In the lab, Ti (Im-3m) shows a volume of 17.68 Å³/atom (298 K, diffraction). When bcc Ti is calculated with EAM (force field), the V/N is 17.8 A^3/atom.
When Hf2S2SeTe in P3m1 is calculated with DFT-LDA, the D(E) averaged from about 0.2 eV below to about 0.2 eV above E_F is 0.395 states/eV per atom.
We ran DFT (PBE) on the rubidium scandium silver chloride Rb2ScAgCl6 in P4/mmm (uniaxial [110] strain of +2%) and found that its hole effective mass (harmonic mean over directions) is 0.832 m_e.
We ran r2SCAN meta-GGA on ordered Ba0.5Sr0.5Sn0.75Si1.25 in Cm (-3% biaxial strain parallel to (001)) and found that its D(E) averaged from about 0.4 eV below to about 0.4 eV above E_F is 0.177 states/eV per atom and its mean in-plane normal stress in the tension-positive convention is -3.152 GPa.
Experiment gives Ni2V (Immm) a volume of 11.57 Å³/atom (diffraction). We ran MACE-MPA-0 (machine-learned potential) on Pt2Mo-type Ni2V and found that its V/N is 11.6 A^3/atom.
When ordered Mo0.5W0.5Sb in P-3m1 is calculated with DFT (PBE), the V/N is 21.7 A^3/atom.
When ordered PdSi0.25Ge0.75 in Pm is calculated with DFT (PBEsol), the ΔE_f is -0.53 eV atom⁻¹.
When Cs2O (R-3m) is measured, the band gap is 2.1 eV (n-type, approximate). We ran DFT-LDA on the cesium oxide Cs2O in R-3m (+3% strain along [1-100], no Poisson relaxation) and found that its calculated VBM–CBM gap is 0.35 eV.
As measured, unstrained K2Se (Fm-3m) has a volume of 37.69 Å³/atom (diffraction). We ran DFT (PBEsol) on antifluorite K2Se in Fm-3m (+1.5% biaxial strain in the (001) plane) and found that its V/N is 37.6 A^3/atom.
When SnPbSbCl in Amm2 is calculated with AM05, the V/N is 30.0 A^3/atom.
We ran DFT-LDA on ordered Sc0.5Ga0.5N in P-4m2 (uniaxial [100] strain of +4.5%) and found that its V/N is 12.7 A^3/atom.
We ran revTPSS on SnSi3O8 in P3m1 (remark: doubtful: it includes the strain energy of another functional's geometry) and found that its ΔE_f is -2.37 eV atom⁻¹.
We ran rev-vdW-DF2 on ordered W0.5Mo0.5S0.5Te1.5 in P3m1 (uniaxial [11-20] strain of -2%) and found that its a is 3.428 angstrom, its unit cell dimension c is 13.72 angstrom, its calculated density is 8.362 g/cm3, its average nearest-neighbour interatomic distance is 2.624 angstrom, its shortest S–neighbor distance in the first coordination shell is 2.448 angstrom and its longest S–neighbour distance in the first coordination sphere is 2.465 angstrom.
When Nb3WSe7Te in P3m1 (+1.5% biaxial (0001) strain at constant perpendicular cell length) is calculated with GFN1-xTB (tight binding), the calculated VBM–CBM gap is 0.00 eV.
We ran MACE-MPA-0 (machine-learned potential) on the platinum palladium silicide PtPdSi2 in P2_1/m (-3% biaxial (001) strain at constant perpendicular cell length) and found that its E(ε) − E(0) is 34.28 meV per atom and its mean in-plane normal stress in the tension-positive convention is -13.66 GPa.
When Ni4FePt3 in I4/mmm is calculated with EAM (force field), the V/N is 12.0 A^3/atom.
We ran DFT-LDA on the iron boride FeB2 in P6/mmm and found that its magnetic moment per atom is 0.18 μ_B/atom.
We ran DFT (PBEsol) on ordered In0.5Ga0.5As0.75Sb0.25 in R3m (uniaxial [0001] strain of +0.75%) and found that its mean strain normal to the load axis is -0.187 %.
When Si3CGe2 in Cm is calculated with vdW-DF-cx, the ΔE_f is 0.28 eV atom⁻¹.
When ordered Pt5Ga0.5Al0.5P in Pmmm is calculated with DFT (PBEsol), the a is 3.898 angstrom, the cell parameter along the b axis is 6.822 angstrom, the unit cell dimension c is 7.802 angstrom, the calculated density is 16.89 g/cm3, the average nearest-neighbour interatomic distance is 2.516 angstrom and the shortest P–neighbor distance in the first coordination shell is 2.424 angstrom.
Measurements on SrHfO3 (orthorhombic perovskite, Pnma) find a density of 7.6 g/cm³. We ran DFT (PBEsol) on the strontium hafnium oxide SrHfO3 in R3m and found that its calculated density is 7.585 g/cm3, its a is 5.790 angstrom, its unit cell dimension c is 7.105 angstrom and its mean bond length between the Hf site and its 6 nearest neighbours is 2.049 angstrom.
When Cr2SSe in P3m1 is calculated with SevenNet-0 (machine-learned potential) (remark: without LO-TO splitting), the maximum zone-center phonon frequency (no LO-TO splitting) is 273 cm⁻¹.
When the beryllium zinc sulfide BeZn3S4 in R3m is calculated with r2SCAN meta-GGA, the calculated VBM–CBM gap is 3.18 eV.
When the magnesium iron germanide MgFeGe in P-62m is calculated with r2SCAN meta-GGA, the D(E) averaged from about 0.2 eV below to about 0.2 eV above E_F is 0.563 states/eV per atom, the spin polarisation near the Fermi level is -37.03 % and the largest on-site spin moment is 2.606 Bohr magnetons.